First-principles data

With r2SCAN+rVV10, we obtain for KAgO2 [C2/m] a magnetization M of 0.0 μB/atom.

Calculations on orthorhombic LaYO2(C2O4) [Fmm2, No. 42] with HSE06 yield a magnetization M of 0.0 μB/atom.

With r2SCAN+rVV10, we obtain for PbPt2I6 [I4/mcm] a magnetization M of 0.0 μB/atom.

Calculations on orthorhombic CrVMoO6 [Cmmm, No. 65] with r2SCAN+U yield a magnetization M of 0.6 μB/atom.

With PBE, we obtain for HfTi2Mo2 [I4/mmm] a magnetization M of 0.0 μB/atom.

With PBE, we obtain for rhombohedral RbPt2S3 [R-3m, No. 166] a magnetization M of 0.0 μB/atom.

Calculations on tetragonal EuZnPF [P4/nmm, No. 129] with r2SCAN yield a magnetization M of 0.0 μB/atom.

Calculations on monoclinic PbSO3 [P2_1/m, No. 11] with PBE yield a magnetization M of 0.0 μB/atom.

With r2SCAN, we obtain for Mn6Fe3InGa2 [Imm2] a magnetization M of 0.0 μB/atom.

Calculations on cubic perovskite AgNiF3 with r2SCAN+rVV10 yield a magnetization M of 0.0 μB/atom.

Experimentally, CrCl3 (R-3) has a saturation moment per atom of 0.75 μB (rhombohedral low-temperature phase, in a saturating field, 2 K, magnetization). With r2SCAN+U+rVV10, we obtain for rhombohedral CrCl3 (remark: the magnetic order is undecided) a magnetization M of 0.8 μB/atom.

Calculations on triclinic Mg2Hf5O12 [P-1, No. 2] with PBE yield a magnetization M of 0.0 μB/atom.

Calculations on orthorhombic LiO3 [Cmc2_1, No. 36] with r2SCAN yield a magnetization M of 0.0 μB/atom.

With r2SCAN, we obtain for Ba3La2Al2O8(O2) [I4/mmm] a magnetization M of 0.0 μB/atom.

Calculations on orthorhombic KVO3 [Ima2, No. 46] with r2SCAN+rVV10 yield a magnetization M of 0.0 μB/atom.

With r2SCAN+rVV10, we obtain for RbTl3(CO3)Cl2 [Pm] a magnetization M of 0.0 μB/atom.

Calculations on Hg2Al4Po3Te5 [Pm] with r2SCAN+rVV10 yield a magnetization M of 0.0 μB/atom.

Calculations on MnMo2O4 [Ima2] with r2SCAN yield a magnetization M of 0.0 μB/atom.

With r2SCAN+rVV10, we obtain for orthorhombic Cs2AgTaSe4 [Imm2, No. 44] a magnetization M of 0.0 μB/atom.

Calculations on hexagonal MgZrSe2 [P6_3/mmc, No. 194] with r2SCAN yield a magnetization M of 0.0 μB/atom.

With r2SCAN+D3, we obtain for orthorhombic CuAuI2 [Cmme, No. 67] a magnetization M of 0.0 μB/atom.

With r2SCAN, we obtain for orthorhombic Li2Si2O5 [C222_1, No. 20] a magnetization M of 0.0 μB/atom.

Calculations on cubic Ce3InN [Pm-3m, No. 221] with PBE yield a magnetization M of 0.5 μB/atom.

With r2SCAN, we obtain for trigonal CaPt6B3 [P3m1, No. 156] a magnetization M of 0.0 μB/atom.